Simulation summary

ordered GaSe0.5S0.5 (#156) | DFT (LDA) | volume per atom: 22.1 Å^3/atom
BiSbS3 (#8), free-standing 2D crystal, 1 layer | PBE+D3(BJ) | theoretical minimum direct energy gap: 1.406 eV
Ga2Sc3InN6 (Cm) | DFT-PBEsol | E_form: -1.02 eV atom⁻¹
NaKTe(001) surface (#62), 18.5 Å film | rev-vdW-DF2 (remark: doubtful: it includes the strain energy of another functional's geometry) | specific surface energy: 0.36 J/m2
Al2GaN3 (#36) | HSE06@PBE | theoretical maximum gap around the Fermi energy: 4.400 eV | theoretical occupied-unoccupied gap: 4.400 eV; vs measured: Al2GaN3 (alloy, P63mc): band gap 4.87 eV (film, optical transmittance and reflectance)
Ge2ZrTiO8 (#10) | MACE-MPA-0 (machine-learned potential) | volume per atom: 10.9 Å^3/atom
TiCoGa5 (P4/mmm) | DFT-PBEsol | density of states N(E) averaged over approximately E_F ± 0.4 eV: 0.451 states/eV per atom
Heusler FeCo2Ge(110) surface (#225), 8.0 Å film | DFT (LDA) (remark: doubtful: it includes the strain energy of another functional's geometry) | specific surface energy: 2.19 J/m2
alpha-PbO2-type SnO2(100) surface, 4.7 Å film | MACE-MPA-0 (machine-learned potential) | specific surface energy: 1.43 J/m2
S (#154) | DFT-r2SCAN | theoretical maximum gap around the Fermi energy: 2.752 eV | theoretical occupied-unoccupied gap: 2.752 eV; vs measured: S (orthorhombic, Fddd): band gap 2.6 eV
GeSb2Se2Te2 (#160) | DFT (LDA) | theoretical maximum gap around the Fermi energy: 0.243 eV | theoretical occupied-unoccupied gap: 0.243 eV
HfSTe, neutral missing S atom (v_S) in a sheet, 36-atom cell, from the pure elements | PET-MAD-S 1.6 (machine-learned potential) | formation enthalpy: 3.97 eV